Calculated properties

Task: estimate the LDA result for GeSiCSn in R3m (+2% uniaxial strain along [0001], other dimensions held).
Answer: calculated E_gap 0.00 eV

Task: estimate the r2SCAN+rVV10 result for orthorhombic Nb2CP in Pmc2_1, orthorhombic (at 4.5 GPa).
Answer: calculated E_gap 0.00 eV

Task: estimate the GGA-PBE result for trigonal Sc2GaN3 in P3m1, trigonal (in the In2GaN3 lattice).
Answer: calculated E_gap 2.00 eV

Experiment gives ZrO2 (phase not stated) a band gap of 5.8 eV (gate oxide).
Q: What does GGA-PBE give for ferroelectric orthorhombic ZrO2?
A: The calculated E_gap is 3.91 eV.

As measured, Cd0.5Zn0.5Se (alloy, F-43m) at ambient pressure has a band gap of 2.1 eV (experimental value quoted from Adachi's 2009 compilation).
Q: What does HSE06@PBE give for trigonal ordered Cd0.5Zn0.5Se in P3m1, trigonal (at 6 GPa)?
A: The calculated E_gap is 1.85 eV.

Q: What does PBE+D3 give for Cs4HgCdTe2 in R-3m (+2% biaxial strain in the (0001) plane) (remark: doubtful: the k-points may have missed a band edge, or a crossing of bands)?
A: The calculated E_gap is 1.68 eV.

Task: estimate the vdW-DF-C09 result for rhombohedral BaSc2HfO6 in R32, rhombohedral (in the BaSc2TiO6 lattice).
Answer: calculated E_gap 2.78 eV

Q: What does GGA-PBE give for Na2KScF6 in Fm-3m?
A: The calculated E_gap is 5.08 eV.

Task: estimate the rVV10 result for trigonal SnTiS2Se2 in P3m1, trigonal.
Answer: calculated E_gap 0.00 eV

Task: estimate the HSEsol result for rhombohedral ordered AlIn0.5Ga0.5O3 in R3, rhombohedral (in the Sc2InGaO6 lattice).
Answer: calculated E_gap 3.52 eV

In the lab, NaBiS2 (alloy, Fm-3m) shows a band gap of 1.4 eV (nanostructure, optical absorption).
Q: What does PBE0 give for rhombohedral NaBiS2 in R-3m, rhombohedral?
A: The calculated E_gap is 2.78 eV.

Experimentally, GaAlO3 (alloy, R-3c) has a band gap of 6.45 eV (film, XPS energy-loss onset).
Task: estimate the HSE06@PBE result for beta-GaAlO3.
Answer: calculated E_gap 5.16 eV

Experiment gives SrTiO3 (Pm-3m) a band gap of 3.2 eV (powder, photoelectrochemical photocurrent spectrum).
Q: What does GW (G0W0 from PBE) give for orthorhombic SrTiO3 in Amm2, orthorhombic?
A: The calculated E_gap is 3.57 eV.

Q: What does GGA-PBEsol give for orthorhombic AuBiF4 in Cmmm, orthorhombic?
A: The calculated E_gap is 0.37 eV.

Task: estimate the r²SCAN result for MnPBr in Pca21 (spins alternating (001) planes).
Answer: calculated E_gap 0.00 eV

When NaSb (P21/c) is measured, the band gap is 0.82 eV.
Q: What does r2SCAN+rVV10 give for monoclinic NaSb in P2_1/c, monoclinic?
A: The calculated E_gap is 0.68 eV.